DFT results

Formula & Space group & System & measured & Theory & Remark & Mean atomic volume [Å³ per atom] \\
\hline
rhombohedral Pb$_4$S$_3$Se & R$\bar{3}$m & (0001)-plane biaxial strain: -1.5% & - & MACE-MPA-0 (machine-learned potential) & - & 27.6 \\
monoclinic Ga$_3$AlAs$_3$P & Pm & - & - & GFN1-xTB (tight binding) & - & 23.0 \\
Bi4SbO4I & C2/m & - & - & DFT-LDA & - & 20.2 \\
TiO2(B) & C2/m & +1.5% biaxial strain in the (001) plane & unstrained TiO2 (P42/mnm): volume = 10.41 Å³/atom (diffraction) & PET-OMat-S (machine-learned potential) & - & 12.4 \\
rhombohedral Ge$_3$Si$_2$ & R$\bar{3}$m & (0001)-plane biaxial strain: +1.2% & - & PET-OMAD-S (machine-learned potential) & - & 21.9 \\
orthorhombic CsPbBr$_3$ (caesium lead bromide) & Pnma & - & volume = 39.66 Å³/atom (293 K, diffraction) & PW91 & - & 39.5 \\
orthorhombic CaZn$_2$ & Imma & - & - & PET-OMat-S (machine-learned potential) & - & 21.3 \\
orthorhombic GaAlN$_2$ & Pmc2$_1$ & under uniaxial strain of -1% in the [010] direction & - & DFT (PBE) & - & 11.1 \\
hexagonal SnGe & P6$_3$/mmc & - & - & DFT (PBEsol) & doubtful: it relaxed to a cell whose proportions differ from the given one's by over 8% & 23.4 \\
monoclinic TaMo$_2$WAs$_6$ & Cm & - & - & DFT (PBEsol) & - & 17.3 \\
trigonal Hf$_3$Cr$_3$CN$_5$ & P3m1 & - & - & PET-OMat-S (machine-learned potential) & - & 10.4 \\
orthorhombic AuNiIn$_8$ & C222 & - & - & DFT (PBE) & - & 24.4 \\
In6Se7 & P21/m & +0.8% biaxial strain in the (001) plane & unstrained In6Se7 (P21): volume = 25.55 Å³/atom (diffraction) & PET-OMAD-S (machine-learned potential) & - & 25.5 \\
tetragonal GaAlP$_2$ & P$\bar{4}$m2 & (001)-plane biaxial strain: +2% & - & r2SCAN meta-GGA & - & 20.8 \\
rhombohedral PbCdSe$_2$ & R3m & - & - & DFT (PBE) & - & 34.6 \\
rhombohedral In$_5$P$_3$As$_2$ & R3m & - & - & PET-OMat-S (machine-learned potential) & - & 27.7 \\
cubic Zr$_4$Co$_7$Ge$_6$ & Im$\bar{3}$m & (001)-plane biaxial strain: -0.8% & - & DFT (PBEsol) & - & 13.7 \\
CoNiCu2 & P4mm & - & - & DFT (PBE) & - & 11.4 \\
MgAg & R-3m & - & MgAg (Pm-3m): volume = 18.00 Å³/atom (diffraction) & r2SCAN+D4 & - & 18.3 \\
tetragonal BaPd$_2$CTe & P4mm & - & - & DFT (PBEsol) & - & 20.6 \\
monoclinic CdZn$_3$Se$_2$Te$_2$ & Pm & at a pressure of 1 GPa & - & MACE-MPA-0+D3(BJ) (machine-learned potential) & - & 26.4 \\
β-Ti3Au & Pm-3n & -1% biaxial strain in the (001) plane & unstrained Ti3Au (Pm-3n): volume = 16.54 Å³/atom (diffraction) & EAM (force field) & - & 18.2 \\
orthorhombic Au$_4$CuIn$_2$Sn & Pmm2 & - & - & r2SCAN meta-GGA & - & 20.0 \\
WMoS4 & P-6m2 & -2.4% uniaxial strain along [11-20] & - & GFN1-xTB (tight binding) & - & 17.0 \\
SnSi7C4Ge4 & P3m1 & +0.8% biaxial strain in the (0001) plane & - & DFT (PBEsol) & - & 16.2 \\
orthorhombic H$_2$Mg$_2$SiO$_5$ & Imm2 & (001)-plane biaxial strain: +1% & - & r2SCAN meta-GGA & - & 11.6 \\
NaBiO3 & R-3c & - & NaBiO3 (R-3): volume = 14.30 Å³/atom (diffraction) & SevenNet-0 (machine-learned potential) & - & 14.0 \\
orthorhombic BaSrF$_4$ & Imma & - & - & SevenNet-0+D3(BJ) (machine-learned potential) & - & 18.5 \\
yttrium hafnate pyrochlore & - & - & - & DFT (PBE) & - & 13.2 \\
Ag6STeCl2 & C2 & - & - & PET-OMat-S (machine-learned potential) & - & 24.7 \\
tetragonal Pb$_2$TeS & P$\bar{4}$m2 & - & - & DFT (PBE) & - & 42.3 \\
rhombohedral Zr$_5$C$_3$Si$_2$ & R$\bar{3}$m & - & - & r2SCAN meta-GGA & - & 15.6 \\